How well do first-principles methods describe C14H16 (P-1)?

Volume
- calculated, r²SCAN+rVV10: 8.09 Å³/atom
- experiment: 8.60 Å³/atom (173 K, diffraction)
- experiment: 8.80 Å³/atom (293 K, diffraction)